DFT results

| formula | space group | case | theory | volume [Å³ per atom] | experiment |
|---|---|---|---|---|---|
| UCoP2 (uranium cobalt phosphide) | #129 | - | PET-OMat-S (machine-learned potential) | 15.7 | - |
| intermetallic NiAlPb | #216 | - | LDA | 17.6 | - |
| Zr6PdSe2 (zirconium palladium selenide) | #189 | - | r2SCAN+SOC | 20.1 | - |
| φ-In2Ag | #140 | - | HSE06 | 22.7 | volume = 22.17 Å³/atom (diffraction) |
| ScAlTa2O8 (scandium aluminum tantalum oxide) | #3 | - | MACE-MPA-0 (machine-learned potential) | 11.2 | - |
| intermetallic PtPd2Cu9 | #139 | 67% unlike-species pairs, I4/mmm ordering | r2SCAN | 12.5 | - |
| intermetallic Mn3CoSn4 | #123 | - | PBEsol | 16.7 | - |
| half-Heusler YNiBi | F-43m | -1% biaxial strain in the (001) plane | PBEsol | 21.4 | - |
| NiPd5Si3 (nickel palladium silicide) | #119 | - | SevenNet-l3i5 (machine-learned potential) | 15.3 | - |
| intermetallic Co3Ni | #187 | +1% biaxial strain parallel to (0001) | rSCAN | 10.7 | - |
| Al8PAs5Sb2 | #160 | - | PBEsol | 24.1 | - |
| Sr3RuFe2O9 (strontium ruthenium iron oxide) | #164 | - | PBEsol | 11.4 | - |